According to HSE, Ba4Cd (space group P-1, no. 2) has a V/N of 55.1 Å3/atom.

At the r2SCAN+D3(BJ)-ATM level, CdZn2In2O6 (space group R3m, no. 160) ((11-20) plane strained biaxially by -3%) shows a V/N of 13.0 Å3/atom.

At the HSEsol level, Ag3As11 (space group Cm) shows a V/N of 24.2 Å3/atom.

Measurements on Ba2CuO2Cl (R-3m) find a volume of 24.99 Å³/atom (diffraction). According to HISS, Ba2CuO2Cl (space group R-3m, no. 166) has a V/N of 24.8 Å3/atom.

According to LAK, Hf3Ag (space group P4/mmm) has a V/N of 22.0 Å3/atom.

Experimentally, Li3TaO4 (C2/c) has a volume of 9.43 Å³/atom (293 K, diffraction). At the r²SCAN level, Li3TaO4 (space group C2/m) shows a V/N of 9.3 Å3/atom.

According to MACE-MPA-0+D3(BJ) (machine-learned potential), InSiTe3 (space group P-31m, no. 162) ((0001) plane strained biaxially by +1.6%) has a V/N of 31.4 Å3/atom.

Experimentally, B6O (R-3m) at ambient pressure has a volume of 7.37 Å³/atom (diffraction). According to GGA-PBEsol, boron suboxide (B6O) (space group R-3m, no. 166) (at p = 2 GPa) has a V/N of 7.2 Å3/atom.